Calculated properties

Calculations on PdNiSi in P3m1, #156 (+1% uniaxial strain along [1-100]) with DFT (PBEsol) yield a cell length a of 3.971 Å, a c-axis length of 5.577 Å, a volumetric mass density of 8.488 g/cc, an average nearest-neighbor distance of 2.348 Å, a shortest Ni–neighbor distance in the first coordination shell of 2.229 Å and a maximum distance from Ni to its first-shell neighbors of 2.938 Å. With DFT (PBE), we obtain for BaZnNF in P4/nmm, #129 (remark: doubtful) an orientationally averaged effective hole mass (harmonic average) of 0.852 m₀. Calculations on InGaNSb in R3m with DFT (PBE) (remark: doubtful) yield a mean Fermi speed of 4.633 10⁵ m/s. With r²SCANh+D4, we obtain for hexagonal lanthanum(III) oxide in P-3m1, #164 (-1.5% biaxial strain in the (0001) plane) a computed VBM–CBM gap of 5.17 eV. Experimentally, unstrained La2O3 (P-3m1) has a band gap of 6.0 eV. With MACE-MPA-0 (machine-learned potential), we obtain for NaGa4 in I4/mmm, #139 (-2.4% biaxial strain in the (001) plane) (remark: without LO-TO splitting) a highest optical phonon frequency at Γ of 222 cm^-1. Calculations on In2Ga2Sb3P in R3m, #160 (+2% biaxial strain in the (0001) plane, other dimensions held) with PET-OMat-S (machine-learned potential) yield a strain energy of 7.264 meV/atom and an average in-plane normal stress (+ tensile, − compressive) of 1.815 GPa. Calculations on a freestanding sheet of HfSnSeS3 (+0.8% uniaxial strain in its plane, at right angles to a shortest lattice vector) with revPBE yield an electron affinity (EA) of 6.07 eV. With r2SCAN meta-GGA, we obtain for HfZrTiN3 in I4mm (remark: doubtful: it includes the strain energy of another functional's geometry) a ΔE_f of -1.96 eV atom⁻¹. With DFT (PBEsol), we obtain for HfW4NbC6 in P3m1 (on the lattice of HfTa4NbC6) a DOS near E_F (about ±0.4 eV) of 0.446 states/eV per atom. Calculations on CoNi4Si10 in I4/m (-1% biaxial strain in the (001) plane) with DFT (PBEsol) yield a DOS near E_F (about ±0.4 eV) of 0.222 states/eV per atom and an average in-plane normal stress (+ tensile, − compressive) of -2.339 GPa. Calculations on WZ aluminium arsenide (-2% biaxial strain in the (10-10) plane) with GFN1-xTB (tight binding) yield an atomic volume of 21.2 Å^3/atom. In experiments on unstrained AlAs (F-43m), the volume is 22.67 Å³/atom (diffraction). Calculations on Cu2ZnGeTe4 in I-42m (+2.4% biaxial strain in the (001) plane) with DFT-LDA yield a strain energy of 6.189 meV/atom and an average in-plane normal stress (+ tensile, − compressive) of 1.603 GPa. Calculations on lithium niobate-type ferrous titanate with SCAN yield a computed lowest direct bandgap of 0.692 eV. Calculations on SrMg in Pm-3m with SevenNet-l3i5 (machine-learned potential) yield a G_Hill of 9.95 GPa, a Young's modulus (Voigt–Reuss–Hill average) of 26.00 GPa, an elastic stiffness constant C11 of 29.63 GPa, an elastic stiffness constant C12 of 18.90 GPa, an elastic stiffness constant C44 of 15.02 GPa and a ν_H of 0.307. With GFN1-xTB (tight binding), we obtain for SnSi4Ge5 in R3m an atomic volume of 24.0 Å^3/atom. With GFN1-xTB (tight binding), we obtain for TaW2MoS8 in P3m1 (-1.5% uniaxial strain along [1-100]) (remark: doubtful: it relaxed to a cell whose proportions differ from the given one's by over 8%) a DOS near E_F (about ±0.4 eV) of 0.243 states/eV per atom, a strain energy of 2.011 meV/atom and a σ (uniaxial, tension positive) of -2.580 GPa. Calculations on Pt2Ni2SiGe3 in Pm, #6 (+1% uniaxial strain along [001]) with r2SCAN meta-GGA yield a DOS near E_F (about ±0.2 eV) of 0.360 states/eV per atom, a strain energy of 0.660 meV/atom and a σ (uniaxial, tension positive) of 1.373 GPa. Calculations on TaW2CN2 in P3m1 with MACE-MPA-0 (machine-learned potential) yield a G_Hill of 115.1 GPa, a Young's modulus (Voigt–Reuss–Hill average) of 307.8 GPa, an elastic stiffness constant C11 of 500.7 GPa, an elastic stiffness constant C12 of 231.1 GPa, an elastic stiffness constant C13 of 207.3 GPa and an elastic stiffness constant C33 of 547.4 GPa. With DFT (PBE), we obtain for SrGa2 (strontium digallide) in P6/mmm, #191 a density of states at the Fermi level of 0.433 states/eV per atom and a mean Fermi speed of 5.652 10⁵ m/s. With DFT-LDA, we obtain for ScZnInO4 in R3m, #160 (remark: without LO-TO splitting) a highest optical phonon frequency at Γ of 644 cm^-1. Calculations on a freestanding sheet of PbP with PBE0@PBE yield an electron affinity (EA) of 4.16 eV. With revPBE, we obtain for CaCuSe2 in P4/mmm a DOS near E_F (about ±0.2 eV) of 0.314 states/eV per atom and a mean Fermi speed of 6.755 10⁵ m/s. With PET-OMAD-S (machine-learned potential), we obtain for BaPdZnAs2 in C2/m, #12 (+0.8% biaxial strain in the (001) plane) an atomic volume of 21.8 Å^3/atom. With DFT (PBE), we obtain for L12 PtFe3 in Pm-3m an atomic volume of 13.1 Å^3/atom. Experimentally, it has a volume of 12.97 Å³/atom (diffraction).